DFT results

| Compound | Symmetry | System | Functional | Remark | Calculated energy band gap [eV] | observed |
|---|---|---|---|---|---|---|
| C1 N1 Ti1 Zr1 | #160 | in the HfZrCN lattice | HSE06 hybrid DFT | - | 0.0 | - |
| rock-salt zinc oxide | - | - | HSE03 | - | 2.4 | ZnO (P63mc): band gap 3.3 eV (298 K) |
| Zr5Ga intermetallic | #123 | - | HISS | - | 0.0 | - |
| RbH (rubidium hydride) | #160 | in the CsH lattice | HSE06 hybrid DFT | - | 3.7 | unstrained RbH (Fm-3m): band gap 4.91 eV (powder, optical transmission) |
| platinum aluminum gallium germanide Pt4AlGa3Ge4 | #215 | - | r2SCAN meta-GGA | - | 0.0 | - |
| Mo3Ru intermetallic | #123 | in the Ta3Ru lattice | HSE06 hybrid DFT | - | 0.0 | unstrained Mo3Ru (phase not stated): band gap 0 eV (a metal, no gap) |
| Ag1 Cu2 P1 S4 | #31 | [010] axis strained uniaxially by +0.8% | GW (G0W0@HSE06) | - | 2.5 | - |
| Ge3 Si7 | #160 | - | r2SCAN-L | - | 0.7 | Si0.70Ge0.30 (alloy, amorphous): optical gap 1.5 eV (film, hydrogenated (a-Si1-xGex:H)) |
| antiperovskite Co3MgC | - | - | r2SCAN+SOC | - | 0.0 | - |
| Zr6HfAl intermetallic | #187 | - | DFT (PBEsol) | - | 0.0 | - |
| Si2S3O | C2 | - | HSE12s | - | 4.5 | - |
| Al2 As1 In2 P3 | #115 | - | mBEEF | - | 1.7 | - |
| iron gallium silicide FeGa2Si | #194 | in the FeAl2Si lattice | r2SCAN meta-GGA | - | 0.0 | - |
| Ag1 Ba1 Ca1 Ir1 N1 | #74 | -0.5% equibiaxial strain in (001) | HSE06 hybrid DFT | - | 0.0 | - |
| AuGePSe | R3m | - | HSE12s | - | 0.0 | - |
| chalcopyrite AGSe | - | - | r2SCAN0 | - | 2.3 | band gap 1.83 eV |
| Be1 Cd3 S1 Te3 | #160 | - | B3LYP | - | 1.6 | - |
| SrZn2Al2 | I4/mmm | - | MS-PBEl | - | 0.0 | - |
| Rh1 S2 Te1 | #12 | +2.4% equibiaxial strain in (001) | HSE06 hybrid DFT | - | 0.0 | - |
| cadmium manganese zirconium oxide CdMn2ZrO6 | #146 | - | GW (G0W0@r2SCAN) | - | 2.1 | - |
| As5 Ga6 In1 Sb2 | #44 | external pressure of 4.5 GPa | HSEsol | - | 0.8 | - |
| LiAlO2 (lithium aluminum oxide) | #33 | - | HSE06 hybrid DFT | - | 6.9 | - |
| AsP7 | P1 | - | r2SCAN+D3(BJ) | doubtful: the gap is so narrow that the bands may be crossed or inverted | 0.1 | - |
| InCu5Sn2 intermetallic | #38 | - | HSE06 hybrid DFT | - | 0.0 | - |